1. rhombohedral In2 S1 Se1 [R3m]: HSE06@PBE calculated maximum gap around the Fermi energy 1.124 eV, calculated HOMO-LUMO energy gap ΔEHL 1.124 eV
2. monoclinic S3 Se2 Zn5 [Cm], V_S (q = 0) defect (site 3 of 3), supercell of 30 atoms: r2SCAN calculated maximum gap around the Fermi energy 1.726 eV, calculated HOMO-LUMO energy gap ΔEHL 1.726 eV
3. trigonal Mo1 S1 Se3 W1 [P3m1], In_Mo defect, 1/4 substitution: HSE06 (remark: doubtful: the moment doesn't fit the electron count, so bands are partly filled on this k-mesh) calculated maximum gap around the Fermi energy 0.372 eV, calculated HOMO-LUMO energy gap ΔEHL 0.000 eV, net μ_spin per cell 1.5 μB, maximum site-projected spin moment 0.211 μB
4. ZnPb3O4 [P4mm], In substituting for Pb (site 3 of 3), 8.33% In: r2SCAN calculated maximum gap around the Fermi energy 0.733 eV, calculated HOMO-LUMO energy gap ΔEHL 0.656 eV
5. tetragonal Ga1 N3 Sc2 [I4/mmm], Zr_Ga defect, 1/5 substitution: PBEsol calculated maximum gap around the Fermi energy 0.316 eV, calculated HOMO-LUMO energy gap ΔEHL 0.000 eV
6. r-boron nitride [R3m], O_i (q = 0) defect, supercell of 50 atoms: LDA calculated maximum gap around the Fermi energy 3.161 eV, calculated HOMO-LUMO energy gap ΔEHL 3.161 eV; vs measured: undoped BN (3-layer polytype, R3m): optical gap 5.95 eV (8 K, micro-photoluminescence)
7. cubic Ge1 Hf3 O8 [P-43m], F_i (q = 0) defect, supercell of 24 atoms: HSE06 calculated maximum gap around the Fermi energy 5.367 eV, calculated HOMO-LUMO energy gap ΔEHL 0.000 eV, net μ_spin per cell 0.991 μB, maximum site-projected spin moment 0.115 μB
8. rhombohedral La1 O6 Sc2 Y1 [R3], O_i (q = 0) defect, supercell of 30 atoms: revPBE calculated maximum gap around the Fermi energy 3.606 eV, calculated HOMO-LUMO energy gap ΔEHL 3.606 eV